First-principles data

Task: estimate the MACE-MPA-0 (machine-learned potential) result for orthorhombic Ti5NbHf2Si8 in Pmm2 ((010) biaxial strain, ε = +2.4%).
Answer: mean atomic volume 15.9 Å3/atom

Task: estimate the PET-OMat-S (machine-learned potential) result for tetragonal MoCoSi2 in P4/mmm.
Answer: mean atomic volume 12.5 Å3/atom

Task: estimate the DFT-LDA result for tetragonal Pb2SSe in P4/nmm (under 1.5 GPa pressure).
Answer: mean atomic volume 25.1 Å3/atom

Q: What does DFT (PBE) give for anatase-type zirconia (+0.5% [001] uniaxial strain)?
A: The mean atomic volume is 14.7 Å3/atom.
In experiments on unstrained ZrO2 (P21/c), the volume is 11.72 Å³/atom (diffraction).

Task: estimate the r2SCAN meta-GGA result for rhombohedral Hg2SSe in R-3m.
Answer: mean atomic volume 22.5 Å3/atom

Q: What does DFT (PBE) give for orthorhombic Al2NiPt3 in Pmma?
A: The mean atomic volume is 14.2 Å3/atom.

Task: estimate the DFT (PBE) result for tetragonal CsAuCl3 perovskite in I4/mmm (+2.4% uniaxial strain along [001]).
Answer: mean atomic volume 33.6 Å3/atom
Experimentally, unstrained CsAuCl3 (I4/mmm) has a volume of 30.49 Å³/atom (diffraction).

Task: estimate the r2SCAN meta-GGA result for double perovskite Pb2ScSbO6.
Answer: mean atomic volume 13.3 Å3/atom

Q: What does DFT (PBEsol) give for monoclinic Nb3TaSb4 in C2?
A: The mean atomic volume is 20.7 Å3/atom.

Task: estimate the PBE+D3(BJ) result for rhombohedral ZnCdTe2 in R3m.
Answer: mean atomic volume 31.4 Å3/atom

Q: What does DFT (PBEsol) give for tetragonal Ti2Hf3N5 in I4/mmm?
A: The mean atomic volume is 10.7 Å3/atom.

Task: estimate the MEAM (force field) result for B2 cobalt aluminide in Pm-3m (under 1.5 GPa pressure).
Answer: mean atomic volume 11.6 Å3/atom

Q: What does PET-OMat-S (machine-learned potential) give for Fe3Ge2 in P-6m2?
A: The mean atomic volume is 13.7 Å3/atom.

Task: estimate the MACE-MPA-0 (machine-learned potential) result for orthorhombic perovskite lanthanum scandate ((001) biaxial strain, ε = +2.4%).
Answer: mean atomic volume 13.9 Å3/atom
When unstrained LaScO3 (Pnma) is measured, the volume is 13.31 Å³/atom (diffraction).

Q: What does GFN1-xTB (tight binding) give for Ga3Al3AsP5 in P1?
A: The mean atomic volume is 22.0 Å3/atom.

Q: What does DFT (PBEsol) give for monoclinic ZnMgO2 in Pm ((010) biaxial strain, ε = +1%)?
A: The mean atomic volume is 12.0 Å3/atom.

Task: estimate the GFN1-xTB (tight binding) result for trigonal AlGa2As3 in P3m1 ((0001) biaxial strain, ε = +2.4%).
Answer: mean atomic volume 24.0 Å3/atom

Q: What does rev-vdW-DF2 give for trigonal Sn3HfTe8 in P-3m1?
A: The mean atomic volume is 32.5 Å3/atom.

Q: What does r2SCAN meta-GGA give for Na5Sr2Bi3 in I4/mmm?
A: The mean atomic volume is 34.9 Å3/atom.

Q: What does MACE-MPA-0 (machine-learned potential) give for tetragonal Cu4KS3 in P4/mmm?
A: The mean atomic volume is 17.9 Å3/atom.

Q: What does DFT (PBEsol) give for rhombohedral NbTaAg2O6 in R3?
A: The mean atomic volume is 12.0 Å3/atom.

Task: estimate the DFT (PBE) result for trigonal Al3P2As in P3m1 (-2.4% [0001] uniaxial strain).
Answer: mean atomic volume 21.4 Å3/atom

Q: What does DFT (PBEsol) give for tetragonal RuHfN2 in P4/mmm?
A: The mean atomic volume is 10.5 Å3/atom.

Task: estimate the DFT (PBEsol) result for tetragonal Nb2ZnSe6 in P42/mnm (under 4 GPa pressure).
Answer: mean atomic volume 22.2 Å3/atom